First-principles data

In experiments on WSSe (alloy, P63/mmc), the optical gap is 1.77 eV (1 layer, micro-photoluminescence peak).
Task: estimate the HSE06@PBE result for monoclinic WSSe [Pm, no. 6] (-2.4% biaxial strain in the (001) plane).
Answer: computed smallest direct gap 1.504 eV

Q: What does PBE give for orthorhombic Nb$_2$W$_3$ [Fmmm, no. 69]?
A: The density of states within about 0.2 eV of the Fermi level is 0.525 states/eV per atom.

Task: estimate the PBE result for orthorhombic Cr$_2$HfZrN$_4$ [Cmmm, no. 65] (-1.5% biaxial strain in the (001) plane).
Answer: computed band gap 0.00 eV

Task: estimate the MACE-MPA-0 (machine-learned potential) result for fcc Pd (-3% biaxial strain in the (001) plane).
Answer: energy relative to the unstrained cell 12.38 meV/atom and mean in-plane stress, positive in tension -4.689 GPa

Q: What does PBE give for tetragonal TaNbCo$_6$ [P4/mmm, no. 123]?
A: The lattice constant a is 3.632 Å, the lattice constant c is 7.261 Å, the density is 10.88 g/cm³, the mean distance to the nearest neighbour is 2.567 Å, the shortest distance from Co to its first shell of neighbours is 2.566 Å and the longest distance from Co to its first shell of neighbours is 2.569 Å.

Q: What does PET-OMat-S (machine-learned potential) give for iron platinum nickel boride (Fe₂PtNiB₂) [Fmm2, orthorhombic]?
A: The lowest optical phonon at the zone centre (negative if imaginary) is -140.2 cm⁻¹.

When AlN (F-43m) is measured, the smallest direct gap is 5.93 eV (film, spectroscopic ellipsometry).
Task: estimate the PBEsol result for AlN [F-43m] (+1% uniaxial strain along [001]).
Answer: computed smallest direct gap 3.874 eV

Q: What does PBE give for rhombohedral CdZnSeTe [R3m, no. 160] (+0.8% biaxial strain in the (0001) plane)?
A: The strain normal to the (0001) plane is -0.537 %.

Measurements on unstrained AlAs (cubic, F-43m) find a smallest direct gap of 2.95 eV.
Task: estimate the GW (G₀W₀@PBE) result for cubic AlAs (+1.2% uniaxial strain along [001]).
Answer: computed smallest direct gap 2.649 eV

Task: estimate the SCAN result for Ag3Cl2Br [Immm].
Answer: mean electron effective mass 0.26 m_e

Q: What does PBE give for NiTiF6 [Fm-3m] (on the lattice of NiZrF6)?
A: The shear modulus (Hill average) is 27.26 GPa, the Young's modulus (Hill average) is 68.19 GPa, the elastic constant C11 is 95.23 GPa, the elastic constant C12 is 20.83 GPa, the elastic constant C44 is 22.09 GPa and the largest spin moment on one atom is 1.751 μB.

Q: What does HSE06@PBE give for Si2N2O [Cmc21] (at 15 GPa)?
A: The computed smallest direct gap is 7.538 eV.

Q: What does PET-OMAD-S (machine-learned potential) give for trigonal Cd$_2$ZnSeTe$_2$ [P3m1, no. 156] (+1.5% biaxial strain in the (0001) plane, other dimensions held)?
A: The energy relative to the unstrained cell is 4.284 meV/atom and the mean in-plane stress, positive in tension is 1.476 GPa.

Q: What does LDA give for Ba3CaTa2O9 [P-3m1]?
A: The mean electron effective mass is 0.58 m_e.

Q: What does PET-OMat-S+D3(BJ) (machine-learned potential) give for trigonal Ga$_8$TeSe$_7$ [P3m1, no. 156] (remark: without LO-TO splitting)?
A: The highest zone-center phonon frequency is 295 cm-1.

In the lab, InSb (F-43m) shows a band gap of 0.17 eV (298 K).
Task: estimate the r2SCANh result for wurtzite InSb [P63mc].
Answer: computed band gap 0.60 eV